Simulation summary

We ran HSE06 on Ba5Ta4O15 (P-3m1) and found that its computed band-gap energy is 4.55 eV. In experiments on it, the band gap is 3.98 eV (powder, UV-vis diffuse reflectance).
We ran r2SCAN on Ru3B4 (R-3m) and found that its computed band-gap energy is 0.00 eV.
When MgGeO3 perovskite (Pnma) is calculated with r2SCAN, the computed band-gap energy is 3.89 eV. Experimentally, MgGeO3 (Pbca) has an optical gap of 5.68 eV (polycrystal, 295 K, diffuse reflectance).
When Ga2NbO5 (Cc) is calculated with HSE06, the computed band-gap energy is 3.62 eV.
We ran r2SCAN on Sn29Si31Bi10 (P3) (no spin) and found that its computed band-gap energy is 0.09 eV.
When CrF3 (Pnma) is calculated with r2SCAN+U, the computed band-gap energy is 3.45 eV.
When Sc10ZrO2N10 (C2/m) is calculated with HSE06, the computed band-gap energy is 1.34 eV.
When Li2Hg2O2(O2) (P-1) is calculated with HSE06, the computed band-gap energy is 2.05 eV.
We ran r2SCAN+rVV10 on NbSeO4 (P-1) and found that its computed band-gap energy is 0.41 eV.
We ran r2SCAN on BiGaO2(CO3) (Pnma) and found that its computed band-gap energy is 4.22 eV.
We ran r2SCAN+rVV10 on Mg2SnPBr3 (P-3m1) and found that its computed band-gap energy is 0.26 eV.
When BeP2N4 (I-42d) is calculated with HSE06, the computed band-gap energy is 5.08 eV.
When CuGaSnGeAs4 (I-4) is calculated with HSE06 with spin-orbit coupling, the computed band-gap energy is 0.13 eV.
We ran HSE06 on AgOF (P-1) and found that its computed band-gap energy is 1.77 eV.
When Ba2MoN2 (C2/m) is calculated with r2SCAN, the computed band-gap energy is 0.00 eV.
When Sc3S4 (Cmmm) is calculated with r2SCAN, the computed band-gap energy is 0.00 eV.
We ran DD-r2SCANH with spin-orbit coupling on NbVO5 (Cm) and found that its computed band-gap energy is 3.22 eV.
We ran HSE06 on YTiF7 (Pmmn) and found that its computed band-gap energy is 5.91 eV.
When NbO2F (Cmcm) is calculated with DD-RSH-CAM with spin-orbit coupling, the computed band-gap energy is 5.68 eV. Experiment gives NbO2F (alloy, Pm-3m) a band gap of 3.2 eV.
We ran HSE06 on RbBaLuSeO6 (F-43m) and found that its computed band-gap energy is 3.47 eV.
When SiTe2Se2 (R-3m) is calculated with r2SCAN+rVV10, the computed band-gap energy is 0.00 eV.
When K3NaRu2O8 (C2/c) is calculated with HSE06, the computed band-gap energy is 2.47 eV.
We ran r2SCAN+rVV10 on Rb2PbAc6SnTe6 (Fm-3m) and found that its computed band-gap energy is 0.00 eV.
We ran HSE06 on orthorhombic perovskite SrPbO3 and found that its computed band-gap energy is 1.38 eV. When SrPbO3 (Pnma) is measured, the band gap is 1.76 eV (optical).
We ran r2SCAN+rVV10 on InNbRuS5 (P1) and found that its computed band-gap energy is 0.47 eV.
When Cd2SeI2 (Cmc21) is calculated with HSE06, the computed band-gap energy is 2.46 eV.
We ran r2SCAN on Y2Nb2O7 pyrochlore and found that its computed band-gap energy is 0.00 eV.
We ran r2SCAN on Ba2La4Nb2O13 (P-1) and found that its computed band-gap energy is 4.01 eV.
We ran HSE06 on TlAuS2 (Cmcm) and found that its computed band-gap energy is 0.90 eV.
We ran r2SCAN+rVV10 on Au2O (P4/nmm) (NSP calculation) and found that its computed band-gap energy is 0.00 eV.
When C2NF3 (P21/c) is calculated with GW (G0W0 from r2SCAN), the computed band-gap energy is 12.74 eV.
We ran r2SCAN+rVV10 on ZnTiSb2O6 (P-1) and found that its computed band-gap energy is 2.31 eV.